F6 Fe2 Sr1 (#162); r2SCAN meta-GGA; net moment: 0.89 μB/atom
Al1 F5 Mn1 (#71); mTASK; net moment: 0.71 μB/atom
EuZn2GaSi (I4mm); DFT (PBEsol); net moment: 1.37 μB/atom
Al1 Au2 Ti1 (#123); PBEsol+SOC; net moment: 0.21 μB/atom
F2 Fe2 O1 Pb2 S2 (#139); PBEsol+SOC; net moment: 0.86 μB/atom
Mo4 Nb1 Ru1 (#35); HSE06 hybrid DFT; net moment: 0.22 μB/atom
Pt3 V1 (#221); r2SCAN+SOC; net moment: 0.34 μB/atom; vs measured: saturation moment per atom = 0.0253 μB (Cu3Au type, atomically ordered)
Heusler Co2FeSi, -3.6% uniaxial strain along [001]; OFR2; net moment: 1.39 μB/atom; vs measured: unstrained Co2FeSi (full Heusler, Fm-3m): saturation moment per atom = 1.48 μB
Ca1 Co1 Ga1 La1 (#216); DFT (PBEsol) (remark: not the ground state); net moment: 0.20 μB/atom
Cl2 F2 Mo1 (#13), at 4.5 GPa; DFT (PBEsol); net moment: 0.07 μB/atom
VFe (P21/m); revTPSS (remark: not the ground state); net moment: 0.66 μB/atom; vs measured: VFe (Pm-3m): net moment = 0.41 μB/atom (roughly)
Ni4 W1 (#166); r2SCAN+SOC; net moment: 0.47 μB/atom
Mn3Pt (Pm-3m), +1% biaxial strain in the (110) plane; WC; net moment: 0.49 μB/atom
plutonium trichloride (#176); PBEsol+SOC; net moment: 1.17 μB/atom
hexagonal Mn3Ge; LDA (VWN); net moment: 1.71 μB/atom; vs measured: Mn3Ge (D0_22, I4/mmm): saturation moment per atom = 0.23 μB (298 K, composition Mn3.4Ge)
Ge2 Mo1 Sn1 (#26), on the lattice of SnPbGe2; DFT (PBEsol); net moment: 0.20 μB/atom
Mn1 Pd2 (#12); DFT (PBEsol) (remark: not the ground state); net moment: 1.49 μB/atom
Al3 Mn1 Os2 (#65); DFT-LDA; net moment: 0.00 μB/atom
Ca1 O4 V1 Zn1 (#74); PBEsol+SOC; net moment: 0.14 μB/atom
Ni3 O5 Se1 (#146); rVV10; net moment: 0.21 μB/atom
C1 N5 Nb4 Ti2 (#156); TM; net moment: 0.11 μB/atom
Co7 Ir1 (#225); DFT (PBEsol); net moment: 1.44 μB/atom
Mn4 Ta1 Zr1 (#216); DFT-LDA; net moment: 0.34 μB/atom
Nb1 O4 Ti1 (#119); r2SCAN meta-GGA; net moment: 0.11 μB/atom
Co1 Hf8 Rh1 Zn2 (#139); r2SCAN+rVV10; net moment: 0.08 μB/atom
F6 Fr1 Ru1 (#148); r2SCAN+rVV10; net moment: 0.38 μB/atom
CuC2N2O2 (P-1); r2SCAN+D3(BJ) (remark: not the ground state); net moment: 0.14 μB/atom
Re3 Se4 Te2 (#164); DFT (PBEsol); net moment: 0.32 μB/atom
Cu1 Ni1 Rh1 (#156); r2SCAN meta-GGA; net moment: 0.44 μB/atom
TiMoPtNi (Pmmm), on the lattice of VMoPtNi; r2SCAN meta-GGA; net moment: 0.02 μB/atom
Cr2 Mn1 Se4 (#2), -3% biaxial strain in the (001) plane, other dimensions held; r2SCAN meta-GGA (remark: doubtful); net moment: 0.00 μB/atom
V2 Zn3 (#2); WC; net moment: 0.11 μB/atom